{"formula": "La3YZr4O14", "sg": "R-3m", "xc": "DFT (r2SCAN)", "energy above hull (E_hull) [meV/atom]": 16, "E_coh per atom [eV per atom]": 7.36, "ρ_calc [g/cm^3]": 5.87}
{"formula": "Ba₂LaNpS₆", "sg": "P2₁/c", "xc": "r²SCAN+rVV10", "m_e* at 2° from c [m_e]": 31, "m_e* along b [m_e]": 37}
{"formula": "BeMnSi2O6", "sg": "C2/c", "xc": "r²SCAN+U", "per-atom electron population of the occupied Mn(3d) states": 5.2, "occupied Mn 3d band centre relative to the VBM [eV]": -2.29, "per-atom electron population of the occupied Si(3p) states": 0.9, "occupied Si 3p band centre relative to the VBM [eV]": -5.87, "per-atom electron population of the occupied O(2p) states": 5.2, "occupied O 2p band centre relative to the VBM [eV]": -4.12}
{"formula": "Sr2Rh2CuGe3", "sg": "Amm2", "xc": "DFT (r2SCAN)", "per-atom electron population of the occupied Rh(4d) states": 8.4, "mean energy of the filled rhodium 4d states measured from the Fermi level [eV]": -2.89, "per-atom electron population of the occupied Cu(3d) states": 9.8, "mean energy of the filled copper 3d states measured from the Fermi level [eV]": -3.19, "per-atom electron population of the occupied Ge(4s) states": 1.5, "mean energy of the filled germanium 4s states measured from the Fermi level [eV]": -8.91}
{"formula": "platinum monosilicide (PtSi)", "sg": "I4/mcm", "xc": "DFT (r2SCAN)", "volume per atom [Å³ per atom]": 20, "experiment": "PtSi (Pnma): volume 14.95 Å³/atom (diffraction)"}
{"formula": "AgB₂O₆Sr₂", "sg": "C2/m", "xc": "r²SCAN shifted to the HSE06 gap", "589 nm refractive index along an indicatrix axis inclined at 9° to a": 1.79, "refractive index at 589 nm nearly normal to the ab plane": 2.10, "refractive index at 589 nm for light polarized along b": 10.72}
{"formula": "NiZrF6", "sg": "R-3", "xc": "r²SCAN+U", "Pugh's ratio B/G": 0.53, "longitudinal acoustic velocity [km s⁻¹]": 3.51, "transverse wave speed c_T [km s⁻¹]": 2.57, "mean acoustic wave velocity [km s⁻¹]": 2.77, "Debye temperature T_D [K]": 339, "minimum lattice thermal conductivity [W/m-K]": 0.81}
{"formula": "MgRh₄Sc₃", "sg": "R3̄m", "xc": "DFT (r2SCAN)", "remark": "metallic, and in good metals electrons carry most of the heat", "Pugh's ratio B/G": 2.24, "longitudinal acoustic velocity [km s⁻¹]": 5.59, "transverse wave speed c_T [km s⁻¹]": 2.96, "mean acoustic wave velocity [km s⁻¹]": 3.31, "Debye temperature T_D [K]": 390, "minimum lattice thermal conductivity [W/m-K]": 1.0}
{"formula": "FeHfO₆Ta", "sg": "P4₂nm", "xc": "r²SCAN+U", "size of the spin moment per iron atom with spin-orbit interaction included [μB]": 4.05}
{"formula": "Co4ZnGe6", "sg": "I-42m", "xc": "DFT (r2SCAN)", "zz component of the Co electric-field-gradient tensor in its principal axis system [×10²¹ V/m²]": -2.25, "η_Q(Co)": 0.60, "Co quadrupolar coupling constant C_Q (absolute value) [MHz]": 22.9, "highest nuclear quadrupole resonance frequency of cobalt [MHz]": 4.72, "zz component of the Zn electric-field-gradient tensor in its principal axis system [×10²¹ V/m²]": 4.75, "η_Q(Zn)": 0.00}
{"formula": "Au₄CuPd", "sg": "C2/m", "xc": "DFT (r2SCAN)", "per-atom electron population of the occupied Pd(4d) states": 9.5, "mean energy of the filled palladium 4d states measured from the Fermi level [eV]": -2.27, "per-atom electron population of the occupied Cu(3d) states": 9.8, "mean energy of the filled copper 3d states measured from the Fermi level [eV]": -2.14, "per-atom electron population of the occupied Au(5d) states": 9.7, "mean energy of the filled gold 5d states measured from the Fermi level [eV]": -4.35}
{"formula": "Cl₆NbTl₂", "sg": "I4/mmm", "xc": "r²SCAN+rVV10", "size of the spin moment per niobium atom with spin-orbit interaction included [μB]": 0.61}
{"formula": "Al₄Si₂Sr₃", "sg": "C2/m", "xc": "DFT (r2SCAN)", "elastic tensor component C46 [GPa]": -7.0}
{"formula": "GeRh₄V₃", "sg": "P2₁", "xc": "DFT (r2SCAN)", "average net Bader charge per V atom [e]": 1.13, "average net Bader charge per Rh atom [e]": -0.87, "average net Bader charge per Ge atom [e]": 0.10}
{"formula": "C₁₅H₁₂N₂O₄", "sg": "P1̄", "xc": "r²SCAN+rVV10", "a-axis electron effective mass [m_e]": 9.2}
{"formula": "As₂Ca₂Hg", "sg": "Cmc2₁", "xc": "r²SCAN+rVV10", "Hg–As nearest-neighbor distance [Å]": 2.66, "Ca–As nearest-neighbor distance [Å]": 2.92}
{"formula": "BaMg2ZnSi", "sg": "I4mm", "xc": "DFT (r2SCAN)", "ħω_p [eV]": 3.74, "square root of the mean-square Fermi velocity [×10⁵ m/s]": 6.00, "ρ_0λ product [×10⁻¹⁶ Ω m²]": 21.8, "ω_p,min [eV]": 3.37, "largest principal plasma frequency [eV]": 3.91, "best-axis ρλ [×10⁻¹⁶ Ω m²]": 19.7}
{"formula": "CaIn₂Sc", "sg": "Fm3̄m", "xc": "DFT (r2SCAN)", "imaginary part of the dielectric constant due to interband transitions at 3 eV": 14, "imaginary part of the dielectric constant due to interband transitions at 5 eV": 7.0}
{"formula": "Li6MnS4", "sg": "P42/nmc", "xc": "DFT (r2SCAN)", "energy above hull (E_hull) [meV/atom]": 11, "E_coh per atom [eV per atom]": 3.66, "ρ_calc [g/cm^3]": 2.01}
{"formula": "Pb2GdAl3O8", "sg": "Pn-3m", "xc": "DFT (r2SCAN)", "log-log slope of magnetic moment versus volume": 0.02, "K [GPa]": 108}
{"formula": "Cl₅HRu", "sg": "C2/c", "xc": "r²SCAN+rVV10", "electron effective mass along the c axis [m_e]": 3.0, "m_e* along b [m_e]": 48}
{"formula": "Zr2AuAl", "sg": "I4/mmm", "xc": "DFT (r2SCAN)", "ħω_p [eV]": 5.14, "square root of the mean-square Fermi velocity [×10⁵ m/s]": 4.62, "ρ_0λ product [×10⁻¹⁶ Ω m²]": 9.20, "ω_p,min [eV]": 4.23, "largest principal plasma frequency [eV]": 5.54, "best-axis ρλ [×10⁻¹⁶ Ω m²]": 7.75}
{"formula": "IrLa₆Rh₂Ru", "sg": "R3", "xc": "DFT (r2SCAN)", "ħω_p [eV]": 2.63, "square root of the mean-square Fermi velocity [×10⁵ m/s]": 4.01, "ρ_0λ product [×10⁻¹⁶ Ω m²]": 29.8, "ω_p,min [eV]": 2.49, "largest principal plasma frequency [eV]": 2.89, "best-axis ρλ [×10⁻¹⁶ Ω m²]": 25.8}
{"formula": "In₃PtSn₂Y₃", "sg": "P6̄2m", "xc": "DFT (r2SCAN)", "real part of the dielectric constant at a wavelength of 633 nm": 8.7, "ε_2 at 633 nm": 24}
{"formula": "Al₅Nb", "sg": "P6₃22", "xc": "DFT (r2SCAN)", "ΔE_f [eV per atom]": -0.2}
{"formula": "BaLi₄N₂", "sg": "I4₁/amd", "xc": "DFT (r2SCAN)", "E(VB) − E(VB−1) [eV]": 0.00}
{"formula": "AuCNiSc₂", "sg": "P4/mmm", "xc": "DFT (r2SCAN)", "per-atom electron population of the occupied C(2p) states": 3.6, "mean energy of the filled carbon 2p states measured from the Fermi level [eV]": -3.64}
{"formula": "CuHf₄P", "sg": "P4/mcc", "xc": "DFT (r2SCAN)", "electronic density of states at the Fermi level N(E_F) [per eV per atom]": 0.79}
{"formula": "Rh₈Zn", "sg": "I4/mmm", "xc": "DFT (r2SCAN)", "shortest Rh–Rh distance [Å]": 2.68, "Rh–Zn nearest-neighbor distance [Å]": 2.70}
{"formula": "CsDy(C₂O₄)(SO₄)·H₂O", "sg": "P2₁/c", "xc": "r²SCAN+rVV10", "effective hole mass along a direction tilted 4° from the c axis [m_e]": 9.0, "b-axis hole effective mass [m_e]": 13}
{"formula": "BaCuMg₄", "sg": "Pmma", "xc": "DFT (r2SCAN)", "Cu quadrupolar coupling constant C_Q (absolute value) [MHz]": 5.84, "highest nuclear quadrupole resonance frequency of copper [MHz]": 3.23}
{"formula": "Nd2Ti2O7", "sg": "P21", "xc": "hybrid DFT (HSE06)", "remark": "4f levels left out", "theoretical energy gap [eV]": 4.5}